{"formula": "magnesium boron nitride", "sg": "P6_3/mmc", "case": "at 4 GPa", "xc": "PET-OMat-S (machine-learned potential)", "atomic volume [A^3/atom]": 12.2, "measured": "Mg3BN3 (P63/mmc) at ambient pressure: volume = 12.46 Å³/atom (diffraction)"}
{"formula": "MoNb2TaW2", "sg": "Cmmm", "xc": "r2SCAN+SOC", "atomic volume [A^3/atom]": 16.7}
{"formula": "Mo5Ta", "sg": "Cmmm", "case": "at 5 GPa", "xc": "EAM (force field)", "lowest zone-centre optic mode frequency (negative when imaginary) [cm^-1]": 144.6}
{"formula": "Ta5W", "sg": "P2/m", "xc": "DFT-PBEsol", "atomic volume [A^3/atom]": 17.3}
{"formula": "C2CrMoTaV", "sg": "P4mm", "xc": "PBEsol+DMFT", "largest local d moment surviving at long times in the paramagnet [μ_B]": 0.219, "largest unscreened (instantaneous) d-shell local moment [μ_B]": 1.922, "effective mass enhancement": 1.167}
{"formula": "D03 Fe3Ge", "xc": "r2SCAN+rVV10", "electronic density of states near the Fermi level (within about 0.2 eV) [states/eV per atom]": 0.761, "mean magnitude of the group velocity on the Fermi surface [10⁵ m/s]": 3.712, "spin polarization P close to the Fermi level [%]": -49.98, "maximum local spin moment [μ_B]": 2.698, "measured": "Fe3Ge (Pm-3m): ordered moment = 2.2 μB (for Fe, magnetization and Mossbauer spectroscopy)"}
{"formula": "SbSrTi", "sg": "I4/mmm", "case": "+1% (110) biaxial strain, out-of-plane dimension fixed", "xc": "hybrid DFT (HSE06)", "lowest zone-centre optic mode frequency (negative when imaginary) [cm^-1]": 80.39}
{"formula": "Li2MgSe4Sn", "sg": "I-4", "xc": "DFT-PBEsol", "atomic volume [A^3/atom]": 25.4}
{"formula": "RbIn4", "sg": "I4/mmm", "xc": "DFT-PBEsol", "remark": "without LO-TO splitting", "highest Γ-point phonon frequency [cm^-1]": 152}
{"formula": "S3SeTi2", "sg": "C2/m", "xc": "r2SCAN+D3(BJ)", "density [g cm⁻³]": 3.783, "average nearest-neighbor distance ⟨d_NN⟩ [Å]": 2.422, "lattice parameter along the a axis [Å]": 13.06, "cell length b [Å]": 3.435, "unit-cell edge length c [Å]": 11.90, "conventional unit-cell parameter β [deg]": 117.0}
{"formula": "GaMgPd2", "sg": "P4/mmm", "xc": "vdW-DF-cx", "atomic volume [A^3/atom]": 15.0}
{"formula": "Al3CuTi4", "sg": "P4/mmm", "xc": "r2SCAN+rVV10", "remark": "doubtful: it includes the strain energy of another functional's geometry", "ΔH_f [eV per atom]": -0.36}